{"formula": "Sr4S3O", "sg": "No. 221", "xc": "DFT-PBEsol", "density [g/cm³]": 3.890, "mean distance to the nearest neighbour [Å]": 2.912, "lattice constant a [Å]": 5.824, "mean distance from O to its 6 nearest neighbours [Å]": 2.912, "mean distance from S to its 6 nearest neighbours [Å]": 2.912}
{"formula": "scheelite-type PbWO4", "sg": "No. 88", "xc": "optB88-vdW", "calculated smallest direct gap [eV]": 3.209, "measured": "optical gap = 3.8 eV (Urbach fit of room-temperature absorption edge)"}